When Sn7TiO16 (#71) is calculated with DFT-r2SCAN (remark: without LO-TO splitting), the highest Γ-point phonon frequency is 770 cm-1.

When AgPdF6 (P-1) is calculated with DFT-r2SCAN (remark: without LO-TO splitting), the highest Γ-point phonon frequency is 590 cm-1.

When U2BaO7 (#141) is calculated with DFT-r2SCAN (remark: without LO-TO splitting), the highest Γ-point phonon frequency is 742 cm-1.

We ran DFT-r2SCAN on Hg5O4Br2 (Ibam) (remark: without LO-TO splitting) and found that its highest Γ-point phonon frequency is 575 cm-1.

When monoclinic TaRbO3 is calculated with DFT-r2SCAN (remark: without LO-TO splitting), the highest Γ-point phonon frequency is 876 cm-1.

When CaSrNF (#160) is calculated with DFT-r2SCAN (remark: without LO-TO splitting), the highest Γ-point phonon frequency is 488 cm-1.

We ran r2SCAN+rVV10 on BiLa2 (#139) (remark: without LO-TO splitting) and found that its highest Γ-point phonon frequency is 115 cm-1.

When VNb2Ba3O9 (#164) is calculated with r2SCAN+U (remark: without LO-TO splitting), the highest Γ-point phonon frequency is 746 cm-1.

When LuSeO3F (#11) is calculated with DFT-r2SCAN (remark: without LO-TO splitting), the highest Γ-point phonon frequency is 870 cm-1.

We ran r2SCAN+rVV10 on Sn4GeTe4Se (R3m) (remark: without LO-TO splitting) and found that its highest Γ-point phonon frequency is 157 cm-1.

We ran r2SCAN+rVV10 on ordered MgTe0.75Se0.25 (#115) (remark: without LO-TO splitting) and found that its highest Γ-point phonon frequency is 299 cm-1.

When PdP2 (Pa-3) is calculated with DFT-r2SCAN (remark: without LO-TO splitting), the highest Γ-point phonon frequency is 484 cm-1.

We ran r2SCAN+U on CrLi2F6 (#14) (remark: without LO-TO splitting) and found that its highest Γ-point phonon frequency is 711 cm-1.

We ran r2SCAN+rVV10 on BeBr2 (#72) (remark: without LO-TO splitting) and found that its highest Γ-point phonon frequency is 596 cm-1. Measurements on BeBr2 (Ibam) find a highest zone-centre phonon of 585 cm⁻¹ (powder, Raman spectroscopy).

When corderoite (Hg3S2Cl2) is calculated with r2SCAN+rVV10 (remark: without LO-TO splitting), the highest Γ-point phonon frequency is 312 cm-1.

We ran DFT-r2SCAN on BeZnSn2As4 (I-4) (remark: without LO-TO splitting) and found that its highest Γ-point phonon frequency is 497 cm-1.

When PtK2As2 (#63) is calculated with r2SCAN+rVV10 (remark: without LO-TO splitting), the highest Γ-point phonon frequency is 290 cm-1.

We ran r2SCAN+rVV10 on Au2O7Se2 (#32) (remark: without LO-TO splitting) and found that its highest Γ-point phonon frequency is 804 cm-1.

We ran r2SCAN+U on PbCo2(HPO4)(PO4)(OH)·H2O (#11) (remark: has imaginary modes; without LO-TO splitting) and found that its highest Γ-point phonon frequency is 3795 cm-1.

When AgTiWO6 (C2/c) is calculated with DFT-r2SCAN (remark: has imaginary modes; without LO-TO splitting), the highest Γ-point phonon frequency is 797 cm-1.

We ran r2SCAN+rVV10 on Sr2GeS4 (#11) (remark: has imaginary modes; without LO-TO splitting) and found that its highest Γ-point phonon frequency is 419 cm-1.

We ran r2SCAN+rVV10 on CdCON2H4Cl2 (#2) (remark: without LO-TO splitting) and found that its highest Γ-point phonon frequency is 3621 cm-1.

When ThV2O7·2H2O (#2) is calculated with DFT-r2SCAN (remark: without LO-TO splitting), the highest Γ-point phonon frequency is 3700 cm-1.

When La3CrN5 (I4/mcm) is calculated with DFT-r2SCAN (remark: has imaginary modes; without LO-TO splitting), the highest Γ-point phonon frequency is 890 cm-1.